First-principles data

Formula & Symmetry & System & Method & Remark & Result & experimental value \\
\hline
Fe4SiO7 & P3 & - & PBE+U & - & lattice parameter a 7.922 Å; cell parameter along the c axis 4.860 Å & - \\
CdCl₂ & Pnnm & - & PW91 & without LO-TO splitting & maximum zone-center phonon frequency (no LO-TO splitting) 262 cm^-1 & - \\
AlInMgO₄ & R3m & - & DFT-PBEsol & - & θ_D^el 553.5 K & - \\
Al₂Sc & Fd3̄m & constrained to the ScCo₂ lattice & DFT-PBE & - & mean NN distance 2.576 Å; ⟨d_NN⟩ (Al site, 6-fold coordination) 2.436 Å & - \\
KLaO₆Sn₂ & P4/mmm & at 5 GPa & DFT-PBE & - & relative change in volume ΔV/V_0 -3.201 % & - \\
As₅B₂In₃ & R3m & - & PET-OMat-S (machine-learned potential) & - & frequency of the lowest Γ-point optical mode (negative values denote imaginary frequencies) 28.93 cm^-1 & - \\
Cl₆Cs₂GeSn & P4/mmm & - & DFT-PBEsol & doubtful: the gap is so narrow that the bands may be inverted & direction-averaged hole mass m_h (harmonic mean) 0.043 mₑ & - \\
HgSeTeZn & R3m & - & Stillinger-Weber (force field) & - & elastic stiffness constant C44 20.18 GPa; Poisson's ratio from the Hill-averaged bulk and shear moduli 0.328; longitudinal sound velocity v_l (polycrystalline) 3.413 km/s; v_t (polycrystal) 1.726 km/s; θ_D^el 189.2 K & - \\
Sr2TiBiO6 & Fm-3m & on the lattice of Sr2AlBiO6 & DFT-PBEsol & - & electronic density of states near the Fermi level (within about 0.2 eV) 0.175 states/eV per atom & - \\
BiNbO₈Si₂ & I4̄m2 & uniaxial strain ε = +0.75% along [001] & DFT-PBE & - & direction-averaged hole mass m_h (harmonic mean) 0.580 mₑ; strain energy E_s 0.675 meV atom⁻¹; axial stress under uniaxial loading (tensile positive) 2.540 GPa & - \\
LiNbO3-type LiO₃Ta & - & ε_biax = +3.6% in the (0001) plane & DFT-PBE & - & lattice strain perpendicular to the (0001) planes -1.834 % & - \\
LiSnO3 & P4mm & - & DFT-PBEsol & - & density 4.334 g/cm3; mean NN distance 2.033 Å; lattice parameter a 4.048 Å; cell parameter along the c axis 4.060 Å; ⟨d_NN⟩ (Li site, 8-fold coordination) 2.531 Å & - \\
ZrTiSi4 & F222 & +0.8% biaxial strain in the (001) plane & DFT-PBE & - & average volume per atom 15.7 Å3/atom & - \\
hexagonal La2O3 & P-3m1 & - & DFT-PBEsol & without LO-TO splitting & maximum zone-center phonon frequency (no LO-TO splitting) 439 cm^-1 & highest zone-centre phonon 408 cm⁻¹ (single crystal, Raman spectroscopy) \\
Ag₂F₇Mn₂ & Imma & - & PBE+U & - & lattice parameter a 7.611 Å; b 10.75 Å; cell parameter along the c axis 7.888 Å & - \\
ordered Nb₀.₇₅Ta₀.₂₅N & Pm3̄m & constrained to the Nb₃VN₄ lattice & WC & - & theoretical band gap 0.00 eV & - \\
CaFeNbO₆Sr & F4̄3m & at 20 GPa & DFT-PBE & - & lattice parameter a 7.548 Å; density 5.752 g/cm3; mean NN distance 2.016 Å; distance from calcium to the closest atom in its first coordination shell 2.669 Å; first-shell Ca bond distance (max.) 2.669 Å; relative change in volume ΔV/V_0 -11.33 % & - \\
SrCaF4 & Imma & - & DFT-PBEsol & - & density 3.849 g/cm3; mean NN distance 2.383 Å; lattice parameter a 7.931 Å; b 11.19 Å; cell parameter along the c axis 7.920 Å & - \\
Ag₂NiSn & F4̄3m & - & MACE-MPA-0 (machine-learned potential) & - & G_VRH 17.06 GPa; aggregate Young's modulus Y (VRH) 48.38 GPa; elastic stiffness constant C11 105.0 GPa; elastic stiffness constant C12 95.55 GPa; elastic stiffness constant C44 37.19 GPa; Poisson's ratio from the Hill-averaged bulk and shear moduli 0.418 & - \\
Li₂S₄SnTl₂ & Ibam & - & MACE-MPA-0 (machine-learned potential) & - & frequency of the lowest Γ-point optical mode (negative values denote imaginary frequencies) 17.32 cm^-1 & - \\
ScInO3 & R32 & - & DFT-HSE06 & - & theoretical lowest direct bandgap 4.750 eV & - \\
Bi₃Eu & P4/mmm & - & SevenNet-l3i5 (machine-learned potential) & - & θ_D^el 71.88 K & - \\
ordered W₀.₅Mo₀.₅O₃ & P4/nmm & ε_biax = -0.5% in the (001) plane & DFT-r2SCAN & - & lattice parameter a 5.268 Å; cell parameter along the c axis 8.085 Å; density 5.563 g/cm3; mean NN distance 1.806 Å; distance from tungsten to the closest atom in its first coordination shell 1.737 Å; first-shell W bond distance (max.) 1.895 Å & - \\
AgCl & P6₃mc & - & DFT (LDA) & - & theoretical lowest direct bandgap 0.891 eV & AgCl (Fm-3m): smallest direct gap 5.1 eV (roughly, at an unstated temperature, from the absorption edge) \\